crystal, space group, case, method, remark, result, expt.
BaFe2As4O14, C2/c, lattice parameters set to BaFe2P4O14 values, PBEsol, -, ⟨dNN⟩ 1.758 Å; mean distance between the arsenic site and the 4 closest atoms 1.699 Å, -
Ti2NbGa2, P4/mbm, -, r2SCAN, -, bulk modulus 140 GPa, -
Ru6Al5Ge, Cmmm, -, r2SCAN, -, cell volume per atom 13 Å3/atom, -
Ag3BiSe4, P-43m, -, HSE03, -, computed bandgap 0.0 eV, -
Rb3K2HgSb2, R-3m, -, HSE06, -, computed bandgap 0.0 eV, -
Ta3B4, Immm, +1.5% uniaxial strain along [001], PBEsol, -, cell volume per atom 10 Å3/atom, unstrained Ta3B4 (Immm): volume = 10.30 Å³/atom (diffraction)
LaCr12, I4/mmm, -, r2SCAN, "doubtful: a missing or small moment may come from starting with too little spin, or none", formation energy from the elements 0.6 eV atom⁻¹, -
BaSr2MgSb2O, I4mm, -, r2SCAN, -, effective mass of electrons 0.15 m_0, -